Calculated properties

- B₆Ti₅ (#65): r2SCAN meta-GGA enthalpy of formation -0.95 eV atom⁻¹
- O₈Ta₂VZn₂ (#15): r²SCAN+rVV10 enthalpy of formation -2.59 eV atom⁻¹
- NiPdSi₂ (#11): DFT (PBEsol) enthalpy of formation -0.59 eV atom⁻¹
- GaTaO3 (C2/m): HSE06 hybrid DFT enthalpy of formation -2.24 eV atom⁻¹
- GdLaO₂ (#166): r2SCAN meta-GGA enthalpy of formation -3.06 eV atom⁻¹
- CoSb₂Sc₆ (#189): r²SCAN+rVV10 enthalpy of formation -0.66 eV atom⁻¹
- As₄SSe₂ (#166): r²SCAN+D4 enthalpy of formation -0.07 eV atom⁻¹
- COSc₂ (#166): DFT (PBEsol) enthalpy of formation -1.99 eV atom⁻¹
- Hg27S26Br (F-43m): HSE06 hybrid DFT enthalpy of formation -0.25 eV atom⁻¹
- O₂Sr (#71): r2SCAN meta-GGA enthalpy of formation -2.08 eV atom⁻¹ [measured: O2Sr (I4/mmm): formation enthalpy -154 kcal/mol (298 K)]
- ordered Mg₀.₈Zn₀.₂Se (#160): r2SCAN meta-GGA enthalpy of formation -1.33 eV atom⁻¹
- nitratine (NNaO₃) (#167): r2SCAN meta-GGA enthalpy of formation -1.00 eV atom⁻¹ [measured: formation enthalpy -0.96979 eV/atom (298 K)]
- Al₃C₃Sc (#194): r2SCAN meta-GGA enthalpy of formation -0.49 eV atom⁻¹
- Ba₂OTe (#129): HSE06 hybrid DFT enthalpy of formation -2.14 eV atom⁻¹
- Cu3POSe3 (Cm): r2SCAN meta-GGA enthalpy of formation -0.41 eV atom⁻¹
- S₃Zr (#11): HSE06+D3 enthalpy of formation -1.44 eV atom⁻¹ [measured: formation enthalpy -619.8 kJ/mol (powder, assessed value from Chemical Thermodynamics of Zirconium)]
- CPdZr₃ (#63): r2SCAN meta-GGA enthalpy of formation -0.73 eV atom⁻¹
- AgBr₄Sb (#15): r²SCAN+rVV10 enthalpy of formation -0.57 eV atom⁻¹
- tetragonal ZrOS (P4/nmm): r²SCAN+rVV10 enthalpy of formation -2.84 eV atom⁻¹
- PdPb2 (I4/mcm), no spin: r2SCAN meta-GGA enthalpy of formation -0.22 eV atom⁻¹
- La₁₅LuO₇₂Si₂₄ (#1): r2SCAN meta-GGA enthalpy of formation -3.35 eV atom⁻¹
- Mg2Pd5Cu (Pbam): r2SCAN meta-GGA enthalpy of formation -0.47 eV atom⁻¹
- Ta3Al3C (Fd-3m): r2SCAN meta-GGA enthalpy of formation -0.46 eV atom⁻¹
- Hg₂OS (#122): r2SCAN meta-GGA enthalpy of formation -0.20 eV atom⁻¹
- Ba₄OSb₂ (#107): r²SCAN+rVV10 enthalpy of formation -1.81 eV atom⁻¹
- B₄Ca₂PtRh₄ (#69): r2SCAN meta-GGA enthalpy of formation -0.73 eV atom⁻¹
- CoHPO₃·H₂O (#29): r²SCAN+rVV10 enthalpy of formation -1.43 eV atom⁻¹
- BNiTa (#189): r2SCAN meta-GGA enthalpy of formation -0.60 eV atom⁻¹
- NiRh3 (Pm-3m), no spin: r2SCAN meta-GGA enthalpy of formation 0.09 eV atom⁻¹
- TiV2Mo (Immm): r2SCAN meta-GGA enthalpy of formation -0.04 eV atom⁻¹
- C₈Ga₃V₁₂ (#193): r2SCAN meta-GGA enthalpy of formation -0.63 eV atom⁻¹
- montroydite (HgO) (Pnma): r2SCAN meta-GGA enthalpy of formation -0.40 eV atom⁻¹ [measured: formation enthalpy -91 kJ/mol, or -0.472 eV/atom (red, 298 K)]